First-principles data

Q: What does PBE+D3(BJ) give for In3GaSe2S2 [P3m1, trigonal]?
A: The bulk modulus is 29 GPa.

Task: estimate the PBEsol result for Cs4ZnCl6 [Im-3m, cubic].
Answer: bulk modulus 12 GPa

Q: What does PBE give for wurtzite CuH?
A: The bulk modulus is 114 GPa.
Measurements on CuH (P63mc) find a bulk modulus of 72.5 GPa (298 K, DAC XRD compression).

Task: estimate the SevenNet-0 (machine-learned potential) result for Fe5Co4Pt [P4/mmm] (remark: doubtful: it relaxed to a cell whose proportions differ from the given one's by over 8%).
Answer: bulk modulus 97 GPa

Q: What does LDA give for cubic BAs [F-43m, cubic]?
A: The bulk modulus is 143 GPa.
Experiment gives it a bulk modulus of 148 GPa (zinc blende).

Task: estimate the LDA result for stishovite (SiO2).
Answer: bulk modulus 313 GPa
When it is measured, the bulk modulus is 300 GPa (stishovite, isothermal).

Task: estimate the SevenNet-0 (machine-learned potential) result for YGaN2 [P4/mmm, tetragonal].
Answer: bulk modulus 197 GPa

Task: estimate the PET-OMAD-S (machine-learned potential) result for Pt3Li [Pm-3m, cubic].
Answer: bulk modulus 207 GPa